When SrBi2Al2O7 [I4/mmm, no. 139] is calculated with r2SCAN, the volumetric mass density is 7.93 g/cm^3, the E_hull (compound itself excluded from the hull) is 73 meV per atom and the cohesive energy (E_coh) is 5.20 eV/atom.

When MoO2 [Pbcn, no. 60] is calculated with r2SCAN, the magnetic moment per atom is 0.0 μB per atom.

We ran DD-r2SCANH with spin-orbit coupling on tetragonal Ba2YTaO6 and found that its computed band gap is 6.0 eV. Experiment gives Ba2YTaO6 (Fm-3m) a band gap of 4.6 eV (powder, diffuse reflectance).

We ran r2SCAN+rVV10 on Tl2Hg2ZnSe4 [C2/c, no. 15] and found that its computed band gap is 1.4 eV.

We ran r2SCAN, for the best-conducting or the mean polarisation on PtGaGe [P4/nmm, no. 129] and found that its lowest plasmon energy for the most conductive or the average polarisation is 16.38 eV.

When AuAlS2 [R-3m] is calculated with r2SCAN+rVV10, the highest hole effective mass in any crystal direction is 0.67 m₀, the VB1–VB2 splitting at the VBM is 1.12 eV, the minimum vertical separation between the two lowest conduction bands near the CBM is 1.86 eV and the minimum splitting between the top two valence bands near the VBM is 0.00 eV.

We ran HSE06 on Na2Ca3AuSb3 [Amm2, no. 38] and found that its magnetic moment per atom is 0.0 μB per atom.

We ran r2SCAN on SrRe2P2 [I4/mmm, no. 139] and found that its volumetric mass density is 9.08 g/cm^3, its E_hull (compound itself excluded from the hull) is 111 meV per atom, its cohesive energy (E_coh) is 5.30 eV/atom and its N(EF) is 0.67 per eV per atom.